{"formula": "HfV2IrO8", "sg": "C2/m", "xc": "PET-OMat-S (machine-learned potential)", "Hill-averaged shear modulus G_H [GPa]": 95.63, "VRH-averaged elastic modulus E [GPa]": 251.6}
{"formula": "Co2FeAl", "sg": "Fm-3m", "case": "with the lattice vectors of Co2FeSi", "xc": "WC", "remark": "doubtful", "electronic DOS in a window of about ±0.2 eV centered on the Fermi energy [states/eV per atom]": 0.280, "spin polarization around the Fermi energy [%]": 54.69}
{"formula": "ordered Ga0.5Al0.5As0.75Sb0.25", "sg": "Pm", "xc": "BLYP", "computed direct gap E_g,dir [eV]": 0.598}
{"formula": "Hf2P", "sg": "P-62m", "xc": "DFT-PBEsol", "cell volume per atom [Å^3/atom]": 17.4}
{"formula": "W3MoCrN5", "sg": "P3m1", "case": "+1% [0001] uniaxial strain", "xc": "SevenNet-l3i5 (machine-learned potential)", "E(ε) − E(0) [meV per atom]": 1.782, "longitudinal stress in uniaxial tension (+) or compression (−) [GPa]": 5.589}
{"formula": "TaSiC2", "sg": "P3m1", "case": "+4.5% biaxial strain in the (0001) plane", "xc": "DFT-PBE", "cell volume per atom [Å^3/atom]": 13.2}
{"formula": "RbF (rubidium fluoride)", "sg": "Pm-3m", "xc": "PBE0", "computed band gap [eV]": 8.67, "experimental value": "RbF (Fm-3m): band gap = 10.4 eV"}
{"formula": "ZnGeN2 (zinc germanium dinitride)", "sg": "R3m", "xc": "revPBE+D3(BJ)", "cell volume per atom [Å^3/atom]": 11.7, "experimental value": "ZnGeN2 (Pna21): volume = 11.40 Å³/atom (diffraction)"}